compound & space group & case & experiment & theory & remark & result \\
\hline
RhSi2Zn & Pmmn, #59 & - & - & PBEsol & - & frequency of the lowest Γ-point optical mode (negative values denote imaginary frequencies) 81.90 cm^-1 \\
C13H10N4O5 & C2, #5 & - & volume = 9.89 Å³/atom (120 K, diffraction) & r2SCAN+D3(BJ)-ATM & - & average volume per atom 9.6 Å3/atom \\
HgCdSeTe & R3m & on the lattice of HgMgSeTe & - & PBEsol0 & - & calculated band gap E_g 0.70 eV \\
Cu2Ge4La3 & C2/m, #12 & uniaxially strained by +2.4% along [100], zero transverse strain & - & r2SCAN & - & average nearest-neighbor distance ⟨d_NN⟩ 2.668 Å; minimum distance from La to its nearest neighbors 3.219 Å; distance from La to its farthest first-shell neighbor 3.453 Å \\
Pd9NiAg2 & P4/mmm & -3% biaxial strain in the (001) plane, other dimensions held & - & TM & doubtful: the k-mesh, or the interpolation on it, may be too coarse & largest atomic spin magnetic moment 0.880 μ_B \\
Ga5Sc4Sr & P4/mmm, #123 & - & - & PBEsol & doubtful & density of electronic states g(E) within roughly 0.2 eV on either side of the Fermi level 0.496 states/eV per atom \\
OPtS2Sr & Cmcm, #63 & - & - & r2SCAN & - & density 6.098 g/cm^3; average nearest-neighbor distance ⟨d_NN⟩ 2.386 Å; unit cell dimension a 6.324 Å; cell parameter along the b axis 10.62 Å; lattice parameter c 5.883 Å; avg. NN distance at the Pt site (2 neighbors) 2.048 Å \\
Cs2H2Te & C2/c, #15 & (010)-plane biaxial strain: +2%, cell clamped out of plane & - & r2SCAN & doubtful & reciprocal of the direction-averaged inverse hole effective mass 2.538 m_e \\
Br2I4NbTl2 & I4/mmm, #139 & - & - & r2SCAN & - & average volume per atom 36.8 Å3/atom \\
Ir3Ni4W & I4/mmm, #139 & - & - & OFR2 & - & calculated band gap E_g 0.00 eV \\
C8O4Te2 & Pnnm, #58 & - & - & rVV10 & - & bulk modulus 15 GPa \\
Co2Cu3In5 & P3m1 & at 12 GPa & - & SevenNet-l3i5 (machine-learned potential) & - & average volume per atom 16.0 Å3/atom \\
PSb2Sr3 & P-62m, #189 & - & - & MACE-MPA-0 (machine-learned potential) & - & frequency of the lowest Γ-point optical mode (negative values denote imaginary frequencies) 61.39 cm^-1 \\
HfZr2Ni4Ge4 & Immm & +1% uniaxial strain along [100], other dimensions held & - & PBEsol+DMFT & - & maximum PM-phase persistent d-shell moment 0.063 μ_B; highest instantaneous on-site magnetic moment of the d electrons 1.002 μ_B; quasiparticle mass enhancement 1.203 \\
H4Si & I-43m, #217 & - & - & HSE06+D3 & - & calculated minimum direct band gap 8.354 eV; median optical transition energy 9.905 eV \\
ZrTa3C4 & C2/m & +1.6% uniaxial strain along [100] & - & PBEsol & - & average volume per atom 11.4 Å3/atom \\
CuAl2-type AgIn2 & - & uniaxially strained by +1.5% along [001], zero transverse strain & unstrained AgIn2 (C16, I4/mcm): band gap = 0 eV (a metal, no gap) & HSE06 & - & calculated band gap E_g 0.00 eV \\
In2NZr6 & P4/mmm, #123 & -0.5% uniaxial deformation along [110] & - & PBEsol & - & calculated band gap E_g 0.00 eV \\
Ag4Sc5Sn & P4/mmm, #123 & - & - & PBEsol & - & density of electronic states g(E) within roughly 0.2 eV on either side of the Fermi level 0.911 states/eV per atom \\
Mg2O6PSb & Cmcm, #63 & - & - & PBEsol & - & average volume per atom 12.1 Å3/atom \\
LaFe2Ge & P63/mmc & - & - & HSE06 & doubtful: the cell isn't fully relaxed; without LO-TO splitting & maximum zone-center phonon frequency (no LO-TO splitting) 253 cm^-1 \\
Hg7Se6Te & R3m, #160 & at 1.5 GPa & - & Stillinger-Weber (force field) & - & average volume per atom 28.1 Å3/atom \\
CoScZn & Imma, #74 & - & - & r2SCAN & - & density of electronic states g(E) within roughly 0.2 eV on either side of the Fermi level 0.638 states/eV per atom \\
KLaHfTiO6 & F-43m & - & - & LDA & - & average volume per atom 12.4 Å3/atom \\
BaCoCu2 & R-3m, #166 & - & - & HISS & doubtful: the cell isn't fully relaxed & calculated band gap E_g 0.00 eV \\
Mn3N & P6322, #182 & - & - & LDA & - & largest atomic spin magnetic moment 2.427 μ_B \\
F6KP & R-3, #148 & - & F6KP (Pa-3): volume = 14.32 Å³/atom (diffraction) & HSE06 & - & average volume per atom 14.0 Å3/atom \\
Mo13TaW2 & P4/mmm, #123 & - & - & r2SCAN & doubtful & density of electronic states g(E) within roughly 0.4 eV on either side of the Fermi level 0.540 states/eV per atom \\
Al2MgO6Pb & R3, #146 & fixed MgAl2GeO6 cell & - & PBEsol & - & bulk modulus 265 GPa \\
NbO10V3 & P1, #1 & - & - & PET-MAD-S 1.6 (machine-learned potential) & - & average volume per atom 13.0 Å3/atom \\
Nb2CoIrNi8 & P-4m2 & - & - & r2SCAN & - & density of electronic states g(E) within roughly 0.4 eV on either side of the Fermi level 0.743 states/eV per atom; spin polarization near the Fermi level -22.87 %; largest atomic spin magnetic moment 1.825 μ_B \\
Ca2Ni3CuSiGe & P3m1 & - & - & MACE-MPA-0 (machine-learned potential) & - & isotropic shear modulus μ (Hill approximation) 38.97 GPa; VRH Young's modulus 99.53 GPa; C11 186.8 GPa; C12 71.73 GPa; C13 26.77 GPa; C33 97.54 GPa \\